An atomically thin sheet of CuSO4 (space group P2_1/m) (1L) was studied in HSE06+D3(BJ) (remark: not the ground state), where its largest spin moment on one atom equals 0.751 μB.
The (100) surface of La3Mn2N5 (space group Immm) (7.2 Å film) was studied in HSE (remark: not the ground state), where its largest spin moment on one atom equals 3.032 μB.
Within r2SCAN+rVV10, betaII-Li2FeSiO4 is found to have a largest spin moment on one atom of 3.395 μB.
Within GGA-PBEsol, Be substituting for Ge in Ag2CdGeS4 (space group Pmn21) (1 in 4) is found to have a largest spin moment on one atom of 0.000 μB.
Within GGA-PBEsol, a (100)-oriented surface of praseodymium cobalt silicide PrCo2Si2 (space group I4/mmm) (d_slab = 5.8 Å) is found to have a largest spin moment on one atom of 2.181 μB.
the sodium chromium selenide NaCrSe2 (space group P-3m1) was studied in SCAN+rVV10, where its largest spin moment on one atom equals 3.096 μB. When NaCrSe2 (R-3m) is measured, the ordered moment is 2.3 μB (for Cr, neutron diffraction).
The (11-20) surface of SmTlSe2 (space group R-3m) (4.2 Å film) was studied in mBEEF, where its largest spin moment on one atom equals 5.306 μB.
Within r²SCAN, Rb2MnF5 (space group P4/mmm) is found to have a largest spin moment on one atom of 3.409 μB. As measured, Rb2MnF5 (P4/mmm) has an ordered moment of 3.3 μB (for Mn, neutron powder diffraction).